Simulation summary

1. Mn$_{2}$HfTeO$_{8}$ in Cmmm, spins alternating (001) planes: HSE06 calculated bandgap energy 2.70 eV
2. CrPtGa in P3m1: rMGGAC calculated bandgap energy 0.00 eV
3. RhPt$_{2}$Cu$_{4}$Ni in I4/mmm, -0.5% biaxial strain in the (001) plane: HSE06 calculated bandgap energy 0.00 eV
4. Pb$_{2}$CdI$_{6}$ in P-31m: GLLB-SC calculated bandgap energy 3.37 eV
5. Hf$_{2}$SSe$_{3}$, sheet: HSE03 calculated bandgap energy 1.24 eV
6. Cu$_{7}$Fe in I4/mmm: PBEsol calculated bandgap energy 0.00 eV
7. Ga7Bi2 in P-31m: HSE06 calculated bandgap energy 0.00 eV
8. Pb$_{4}$SnSTe$_{4}$ in I4mm: HSE06 calculated bandgap energy 0.55 eV
9. Au$_{5}$Zn$_{3}$ in P4/mmm, at 5 GPa: HSE06 calculated bandgap energy 0.00 eV
10. CaCu$_{2}$SiSe$_{3}$Te in Cm, Cm order with 44% unlike pairs: PBEsol calculated bandgap energy 1.02 eV
11. Nb8Au in I4/mmm: HISS calculated bandgap energy 0.00 eV
12. BaLi2Ga in R-3m: HSE06 calculated bandgap energy 0.00 eV
13. MgSnZnSe$_{3}$ in P3m1: MS2 calculated bandgap energy 0.00 eV
14. MgAlNO in Pmc2$_{1}$: r2SCAN calculated bandgap energy 3.49 eV
15. Ga$_{4}$P$_{3}$Sb in I-42m: r2SCAN calculated bandgap energy 1.24 eV
16. Ag$_{2}$GeS$_{3}$ in Cmc2$_{1}$, -3.6% uniaxial strain along [010], other dimensions held: LC-ωPBE calculated bandgap energy 6.94 eV [experiment: unstrained Ag2GeS3 (Cmc21): band gap 2.04 eV (powder, UV-vis diffuse reflectance)]
17. Sb4SeTe5 in Imm2, at 3 GPa: LDA calculated bandgap energy 0.00 eV
18. SrNiCuSi in P6$_{3}$mc: v2-sregTM calculated bandgap energy 0.00 eV
19. LiVTe$_{2}$ in P6$_{3}$/mmc, on the lattice of LiNbTe2: mTASK calculated bandgap energy 0.37 eV
20. Ag$_{8}$Ge in I4/mmm, on the lattice of Pd8Ge: HSE06 calculated bandgap energy 0.00 eV
21. CuHg2InS4 in Cm, -1.2% biaxial strain in the (100) plane: HSE06 calculated bandgap energy 0.67 eV
22. PdCuGa$_{2}$ in P4/mmm: HSE06 calculated bandgap energy 0.00 eV
23. Ba$_{2}$PtCu in R3m, -2.25% biaxial strain in the (0001) plane: r2SCAN+SOC calculated bandgap energy 0.00 eV
24. inverse Heusler Fe$_{2}$CoGe: TASK calculated bandgap energy 0.00 eV